Calculated properties

crystal, space group, method, volume [A^3/atom], experiment
PaHSBr, R3m, r2SCAN+rVV10, 21.7, -
rhombohedral Sc-Pd-Zn compound Sc3PdZn8, "R3m, no. 160", DFT (r2SCAN), 15.8, -
Mg2Ag9Al4, P-3m1, DFT (r2SCAN), 17.0, -
triclinic Ra2Rh3O8 (radium rhodium oxide), "P-1, no. 2", DFT (r2SCAN), 15.3, -
monoclinic vanadium tetraphosphide, "C2/c, no. 15", DFT (r2SCAN), 16.3, -
Ti3Nb2Ge3, P63/mcm, DFT (r2SCAN), 16.8, -
monoclinic In-Ga-Bi compound InGaBi, "P21/m, no. 11", r2SCAN+rVV10, 25.9, -
tetragonal Zr2TiPd4Sb4 (zirconium titanium palladium antimonide), "I-42m, no. 121", DFT (r2SCAN), 22.3, -
tetragonal Sr-Zn-In-Al compound Sr2Zn3InAl4, "P-4m2, no. 115", DFT (r2SCAN), 21.6, -
Sr4LaMn5O13, Pm, r2SCAN+U, 12.5, -
tetragonal Sc2HfAs3 (scandium hafnium arsenide), "I4/mmm, no. 139", DFT (r2SCAN), 20.1, -
monoclinic Ba3ZnSi2 (barium zinc silicide), "P21/c, no. 14", DFT (r2SCAN), 37.7, -
triclinic Ag4CuF7 (silver copper fluoride), "P-1, no. 2", r2SCAN+U, 13.8, -
monoclinic Ca3In2Ge4 (calcium indium germanide), "C2/m, no. 12", DFT (r2SCAN), 24.3, -
rhombohedral LiTl4Np3Te8 (lithium thallium neptunium telluride), "R-3m, no. 166", r2SCAN+rVV10, 34.1, -
trigonal Pt2InTe3 (platinum indium telluride), "P-3m1, no. 164", r2SCAN+rVV10, 24.8, -
triclinic C12H16N2NiO8, "P-1, no. 2", r2SCAN+rVV10, 8.4, "volume = 8.76 Å³/atom (123 K, diffraction)"
MnCO3, Pnma, r2SCAN+U, 10.6, "MnCO3 (R-3c): volume = 10.29 Å³/atom (295 K, diffraction)"
IrSBr, Pmmn, r2SCAN+rVV10, 21.9, -
orthorhombic Cu-Ag-Au compound Cu5AgAu2, "Pbam, no. 55", DFT (r2SCAN), 13.8, -
monoclinic Ca2CePaP4 (calcium cerium protactinium phosphide), "P2/m, no. 10", DFT (r2SCAN), 24.7, -
orthorhombic Ca-Pt-Ag compound Ca7Pt2Ag2, "Imm2, no. 44", DFT (r2SCAN), 28.0, -
orthorhombic LiBaNdS3 (lithium barium neodymium sulfide), "Pnma, no. 62", r2SCAN+rVV10, 24.8, -
BiAuS2, P1, r2SCAN+rVV10, 25.9, -
CsMnZrSe3, Cmcm, r2SCAN+rVV10, 27.4, -
triclinic KYGe2Br8, "P-1, no. 2", r2SCAN+rVV10, 33.5, -
orthorhombic Pt-In compound PtIn3, "Pnma, no. 62", DFT (r2SCAN), 21.6, -
orthorhombic Y-Pd-Al compound YPd2Al5, "Immm, no. 71", DFT (r2SCAN), 17.7, -
monoclinic Pb2CmSbO6, "C2/c, no. 15", DFT (r2SCAN), 15.0, -
tetragonal Sr-Au-In-Al compound Sr2Au3InAl4, "P-4m2, no. 115", DFT (r2SCAN), 21.9, -
RbNa2GaI4, P2/m, r2SCAN+rVV10, 37.2, -
KHg2MnBr8, P-1, r2SCAN+U+rVV10, 30.8, -